{"compound": "Pt7Sn3", "space_group": "#12", "system": "(100) face, 7.6 Å film", "method": "r2SCAN", "mean density of states in a window of roughly ±0.2 eV centred on E_F [states/eV per atom]": 0.446}
{"compound": "Br2Cu", "space_group": "#12", "measured": "volume = 25.58 Å³/atom (293 K, diffraction)", "method": "LDA", "remark": "doubtful: it relaxed to a cell whose proportions differ from the given one's by over 8%", "cell volume per atom [A^3/atom]": 22}
{"compound": "Mo3S4Te4V", "space_group": "#44", "system": "neutral Mo monovacancy (4-fold site), 24-atom cell", "method": "HSEsol", "mean density of states in a window of roughly ±0.4 eV centred on E_F [states/eV per atom]": 0.174}
{"compound": "Ba2GaTe4", "space_group": "#11", "system": "P atom occupying a Te lattice site (site 2 of 3), 1 in 16", "method": "HSE06", "remark": "doubtful: the k-mesh, or the interpolation on it, may be too coarse", "mean density of states in a window of roughly ±0.4 eV centred on E_F [states/eV per atom]": 0.230}
{"compound": "Ge4NiPt2", "space_group": "#166", "method": "SOGGA", "mean density of states in a window of roughly ±0.2 eV centred on E_F [states/eV per atom]": 0.374}
{"compound": "Pb4SSe4Sn", "space_group": "#87", "method": "PET-MAD-S 1.6 (machine-learned potential)", "formation enthalpy [eV per atom]": -0.6}
{"compound": "Ba2TiSnO6", "space_group": "P4/mmm", "method": "r2SCAN", "bulk modulus [GPa]": 169}
{"compound": "CuPt3Y2", "space_group": "#194", "system": "(10-10) face, 9.4 Å film", "method": "r2SCAN+SOC", "remark": "doubtful: it includes the strain energy of another functional's geometry", "surface energy per unit area [J m-2]": 1.7}